Calculated properties

With DFT (LDA), we obtain for a sheet of Sn2GeSe6 (remark: without LO-TO splitting) a highest optical phonon frequency at Γ of 281 cm^-1.

With RPBE, we obtain for rock-salt TiN (Fm-3m) (remark: without LO-TO splitting) a highest optical phonon frequency at Γ of 492 cm^-1.

With revPBE, we obtain for zinc-blende GaAs (F-43m) (remark: without LO-TO splitting) a highest optical phonon frequency at Γ of 251 cm^-1. In experiments on it, the highest zone-centre phonon is 268.2 cm⁻¹ (far-infrared ellipsometry).

With DFT-PBE, we obtain for NbP (P6_3/mmc) (remark: without LO-TO splitting) a highest optical phonon frequency at Γ of 382 cm^-1. As measured, NbP (I41md) has a highest zone-centre phonon of 391 cm⁻¹ (single crystal, Raman at room temperature).

With MACE-MPA-0+D3(BJ) (machine-learned potential), we obtain for MoSeTe (P6_3mc) (remark: without LO-TO splitting) a highest optical phonon frequency at Γ of 305 cm^-1.

With SevenNet-l3i5 (machine-learned potential), we obtain for Cu2CaSi2 (I4/mmm) (remark: without LO-TO splitting) a highest optical phonon frequency at Γ of 405 cm^-1.

Calculations on TaNbP2 (P-6m2) with PET-OMat-S (machine-learned potential) (remark: without LO-TO splitting) yield a highest optical phonon frequency at Γ of 371 cm^-1.

With DFT (LDA), we obtain for Ta2NbN3 (R32) (-1.6% biaxial strain in the (10-10) plane) (remark: without LO-TO splitting) a highest optical phonon frequency at Γ of 614 cm^-1.

Calculations on Zn3S2Se (P3m1) with Stillinger-Weber (force field) (remark: without LO-TO splitting) yield a highest optical phonon frequency at Γ of 461 cm^-1.

Calculations on B2 RuSc (Pm-3m) (+1.5% biaxial strain in the (001) plane) with DFT (r2SCAN) (remark: without LO-TO splitting) yield a highest optical phonon frequency at Γ of 210 cm^-1.

With PBE+D3(BJ), we obtain for BiSbSeTe2 (R3m) (+3.6% biaxial strain in the (0001) plane, other dimensions held) (remark: without LO-TO splitting) a highest optical phonon frequency at Γ of 157 cm^-1.

With DFT-PBEsol, we obtain for Mg2ZnO3 (I4/mmm) (+0.8% uniaxial strain along [100]) (remark: without LO-TO splitting) a highest optical phonon frequency at Γ of 559 cm^-1.

Calculations on YTe (Fm-3m) (on the lattice of LaTe) with DFT-PBE (remark: without LO-TO splitting) yield a highest optical phonon frequency at Γ of 114 cm^-1.

Calculations on β-Sn with GFN1-xTB (tight binding) (remark: without LO-TO splitting) yield a highest optical phonon frequency at Γ of 209 cm^-1. In experiments on it, the highest zone-centre phonon is 126.6 cm⁻¹ (β-Sn, Γ5 mode, zero-pressure value of fit to pressure data, Raman spectroscopy).

With SevenNet-0 (machine-learned potential), we obtain for Zn4GeSiO8 (P3m1) (remark: without LO-TO splitting) a highest optical phonon frequency at Γ of 875 cm^-1.

Calculations on MgGeO2 (P4mm) with DFT (LDA) (remark: doubtful; without LO-TO splitting) yield a highest optical phonon frequency at Γ of 656 cm^-1.